Computed values

Task: estimate the PET-OMat-S (machine-learned potential) result for Al₆As₂PSb₃ in #156 (remark: without LO-TO splitting).
Answer: highest zone-center phonon frequency 410 cm⁻¹

Q: What does PET-OMat-S (machine-learned potential) give for L12 InPt₃ in #221 (+1.2% uniaxial strain parallel to [001]) (remark: without LO-TO splitting)?
A: The highest zone-center phonon frequency is 175 cm⁻¹.

Task: estimate the r2SCAN meta-GGA result for OSSr₂ in #166 (with the lattice vectors of Ba₂OS) (remark: without LO-TO splitting).
Answer: highest zone-center phonon frequency 267 cm⁻¹

Task: estimate the GGA-PBEsol result for Al₂BaPt in #160 (remark: without LO-TO splitting).
Answer: highest zone-center phonon frequency 356 cm⁻¹

Task: estimate the PET-OMat-S (machine-learned potential) result for cubic antiperovskite Ba₃OSn (remark: without LO-TO splitting).
Answer: highest zone-center phonon frequency 174 cm⁻¹

Task: estimate the SevenNet-0+D3(BJ) (machine-learned potential) result for Ti2N2O in I4/mmm (remark: without LO-TO splitting).
Answer: highest zone-center phonon frequency 651 cm⁻¹

Q: What does GGA-PBEsol give for HfSi₂ in #180 (remark: without LO-TO splitting)?
A: The highest zone-center phonon frequency is 354 cm⁻¹.

Q: What does GGA-PBEsol give for F₆GaNb in #149 (+1.6% equibiaxial strain in (0001)) (remark: without LO-TO splitting)?
A: The highest zone-center phonon frequency is 650 cm⁻¹.

Q: What does r2SCAN meta-GGA give for Al₂As₂GaSb in #44 (remark: without LO-TO splitting)?
A: The highest zone-center phonon frequency is 353 cm⁻¹.

Q: What does MACE-MPA-0 (machine-learned potential) give for zircon-type O₄ScV (under 2 GPa pressure) (remark: without LO-TO splitting)?
A: The highest zone-center phonon frequency is 910 cm⁻¹.
Experiment gives O4ScV (I41/amd) at ambient pressure a highest zone-centre phonon of 914.2 cm⁻¹ (powder, Raman).

Task: estimate the r2SCAN meta-GGA result for AlN₇Sc₆ in #71 (+0.8% equibiaxial strain in (001)) (remark: without LO-TO splitting).
Answer: highest zone-center phonon frequency 707 cm⁻¹

Q: What does GGA-PBEsol give for Ga4As2BiP in I-4 (+0.8% biaxial strain in the (110) plane) (remark: without LO-TO splitting)?
A: The highest zone-center phonon frequency is 321 cm⁻¹.

Task: estimate the EAM (force field) result for Cu₂MoPt₃ in #123 (remark: without LO-TO splitting).
Answer: highest zone-center phonon frequency 224 cm⁻¹

Q: What does GGA-PBEsol give for S₃Sc₂ in #167 (remark: without LO-TO splitting)?
A: The highest zone-center phonon frequency is 344 cm⁻¹.

Q: What does GGA-PBEsol give for ordered Ge₀.₅Si₀.₅C in #160 (remark: without LO-TO splitting)?
A: The highest zone-center phonon frequency is 803 cm⁻¹.

Q: What does rev-vdW-DF2 give for HNbSe₂ in #160 (remark: without LO-TO splitting)?
A: The highest zone-center phonon frequency is 1249 cm⁻¹.

Task: estimate the PET-OMat-S (machine-learned potential) result for CoInMnNi in #216 (remark: without LO-TO splitting).
Answer: highest zone-center phonon frequency 232 cm⁻¹

Q: What does GGA-PBEsol give for PbMgS2 in R-3m (remark: without LO-TO splitting)?
A: The highest zone-center phonon frequency is 260 cm⁻¹.

Task: estimate the GGA-PBEsol result for BGa2As2Sb in P3m1 (remark: without LO-TO splitting).
Answer: highest zone-center phonon frequency 605 cm⁻¹

Q: What does DFT-LDA give for BeZn3S4 in P-43m (+1.6% uniaxial strain along [001]) (remark: without LO-TO splitting)?
A: The highest zone-center phonon frequency is 519 cm⁻¹.

Task: estimate the r2SCAN meta-GGA result for Al₃As₂InN₂ in #156 (remark: without LO-TO splitting).
Answer: highest zone-center phonon frequency 688 cm⁻¹

Q: What does r2SCAN meta-GGA give for Al₂Cu₃Ru in #65 (remark: without LO-TO splitting)?
A: The highest zone-center phonon frequency is 348 cm⁻¹.

Q: What does rVV10 give for HfS₃Se₃Zr₂ in #156 (remark: without LO-TO splitting)?
A: The highest zone-center phonon frequency is 311 cm⁻¹.

Q: What does PET-OMAD-S (machine-learned potential) give for Hg₂MgS₃ in #36 (remark: without LO-TO splitting)?
A: The highest zone-center phonon frequency is 341 cm⁻¹.

Q: What does HSE06 hybrid DFT give for Ag6AsPS8 in Pm (remark: without LO-TO splitting)?
A: The highest zone-center phonon frequency is 532 cm⁻¹.

Q: What does EAM (force field) give for Mo₅TaW₂ in #139 (remark: without LO-TO splitting)?
A: The highest zone-center phonon frequency is 272 cm⁻¹.

Task: estimate the PET-OMAD-S (machine-learned potential) result for CdS₂Sc in #166 (with the lattice vectors of MgScS₂) (remark: without LO-TO splitting).
Answer: highest zone-center phonon frequency 330 cm⁻¹

Q: What does PET-MAD-S 1.6 (machine-learned potential) give for Pb5Se4Te in R-3m (at 6 GPa) (remark: without LO-TO splitting)?
A: The highest zone-center phonon frequency is 176 cm⁻¹.

Q: What does r2SCAN+rVV10 give for C in R-3m (+2.4% shear strain between [1-100] and [0001]) (remark: doubtful: the k-mesh, or the interpolation on it, may be too coarse; without LO-TO splitting)?
A: The highest zone-center phonon frequency is 1613 cm⁻¹.
Measurements on unstrained C (diamond, Fd-3m) find a highest zone-centre phonon of 1333 cm⁻¹ (single crystal, confocal micro-Raman).

Task: estimate the r2SCAN+D3(BJ) result for S₃Se₃Sn₂Ti in #156 (under 2 GPa pressure) (remark: without LO-TO splitting).
Answer: highest zone-center phonon frequency 361 cm⁻¹

Q: What does PET-OMAD-S+D3(BJ) (machine-learned potential) give for Sr3S2Te in P-3m1 (remark: without LO-TO splitting)?
A: The highest zone-center phonon frequency is 248 cm⁻¹.

Task: estimate the r2SCAN meta-GGA result for Ca₂H₂Se in #139 (remark: without LO-TO splitting).
Answer: highest zone-center phonon frequency 1044 cm⁻¹